{"formula": "rhombohedral Sb2S2Se", "sg": "R-3m", "xc": "rVV10", "volume per atom [A^3/atom]": 26.2}
{"formula": "wolframite indium niobate", "xc": "r2SCAN meta-GGA", "mean distance d_avg of the 6 nearest atoms from the Nb site [Å]": 2.007}
{"formula": "triclinic Mg2ScWS3O3", "sg": "P1", "xc": "HSE06 hybrid DFT", "volume per atom [A^3/atom]": 15.7}
{"formula": "scheelite-type hafnium silicate", "case": "+2.4% biaxial strain in the (110) plane", "xc": "HSE06+BSE", "EB of the lowest-lying direct exciton [eV]": 0.882, "first bright exciton energy EX [eV]": 5.829, "n(589 nm) with excitonic effects": 2.060}
{"formula": "In3Al2GaP6", "sg": "C2/m", "xc": "MS-B86bl", "E_form [eV per atom]": -0.06}
{"formula": "tetragonal RuCo2Al3", "sg": "P4/mmm", "xc": "DFT (PBEsol)", "volume per atom [A^3/atom]": 12.0}
{"formula": "orthorhombic WRuAl2", "sg": "Ama2", "case": "on the lattice of WRuIr2", "xc": "mTASK", "remark": "doubtful", "density of states N(E) averaged over approximately EF ± 0.2 eV [states/eV per atom]": 0.495}
{"formula": "tetragonal BeZnS2", "sg": "P-4m2", "case": "+3% biaxial strain in the (001) plane, other dimensions held", "xc": "PBE0", "calculated Eg^dir [eV]": 4.948}
{"formula": "HfIr3", "sg": "Pm-3m", "case": "at 2 GPa", "xc": "r2SCAN meta-GGA", "remark": "without LO-TO splitting", "highest Γ-point phonon frequency [cm^-1]": 178}
{"formula": "trigonal CsYHgBr6", "sg": "P312", "xc": "r2SCAN meta-GGA", "remark": "doubtful", "mh* (harmonic average over directions) [m_e]": 4.507}
{"formula": "tetragonal MgCd2Sn", "sg": "P4/mmm", "xc": "DFT (PBEsol)", "volume per atom [A^3/atom]": 22.1}
{"formula": "MgZn7S8", "sg": "P3m1", "xc": "HSE06 hybrid DFT", "calculated band gap [eV]": 3.53}
{"formula": "cubic Rb2NaHgF6", "sg": "Fm-3m", "xc": "DFT-LDA", "volume per atom [A^3/atom]": 15.8}
{"formula": "rhombohedral ordered MgGa1.5Al0.5O4", "sg": "R3m", "case": "-0.75% biaxial strain in the (0001) plane", "xc": "r2SCAN meta-GGA", "ε⊥ (normal to the (0001) plane) [%]": 0.465}
{"formula": "orthorhombic MoRu3", "sg": "Pmm2", "xc": "OFR2", "density of states N(E) averaged over approximately EF ± 0.2 eV [states/eV per atom]": 0.907, "average Fermi velocity [10⁵ m/s]": 4.557}
{"formula": "tetragonal In3AuSb4", "sg": "I-42m", "case": "on the lattice of In3GaSb4", "xc": "DFT (PBEsol)", "lowest zone-centre optic mode frequency (negative when imaginary) [cm^-1]": 33.19}
{"formula": "CdAlB4", "sg": "Immm", "xc": "DFT (PBEsol)", "bulk modulus B0 [GPa]": 175}
{"formula": "tetragonal Y3Au2In", "sg": "P4/mmm", "xc": "MS-B86bl", "volume per atom [A^3/atom]": 24.4}
{"formula": "alpha-tungsten trioxide", "sg": "P4/ncc", "xc": "DFT (PBEsol)", "volume per atom [A^3/atom]": 13.6, "measured": "volume = 13.74 Å³/atom (diffraction)"}
{"formula": "tetragonal gallium vanadate", "sg": "I-4", "case": "at 6 GPa", "xc": "HSE06 hybrid DFT", "volume per atom [A^3/atom]": 13.5}
{"formula": "rhombohedral PtNi3", "sg": "R-3m", "xc": "HISS", "density of states N(E) averaged over approximately EF ± 0.2 eV [states/eV per atom]": 0.171, "electron spin polarization in an energy window around EF [%]": 37.82, "largest atomic spin magnetic moment [Bohr magnetons]": 1.197}
{"formula": "tetragonal AuAlSe2", "sg": "P4_2/m", "xc": "DFT (PBEsol)", "lowest zone-centre optic mode frequency (negative when imaginary) [cm^-1]": 40.79, "mean electronic dielectric constant ε∞": 5.918, "average linear thermal expansion coefficient at 300 K [ppm/K]": -0.117, "linear thermal expansion coefficient perpendicular to the c axis at 300 K [ppm/K]": -1.811, "c-axis coefficient of thermal expansion (CTE) at 300 K [ppm/K]": 3.271, "average Grüneisen parameter at 300 K": -0.003}
{"formula": "tetragonal Hf2Zr2N3", "sg": "I4/mmm", "case": "on the lattice of Hf2Nb2N3", "xc": "r2SCAN meta-GGA", "phonon-limited basal-plane resistivity at 300 K [μΩ cm]": 40.03, "c-axis electron-phonon resistivity at 300 K [μΩ cm]": 32.25, "EPC constant λ": 0.817, "electron MFP at 300 K [nm]": 4.208}
{"formula": "MgCd2Se2Te", "sg": "Cm", "xc": "DFT (PBEsol)", "max. Γ phonon freq. (computed cell) [cm^-1]": 299.3}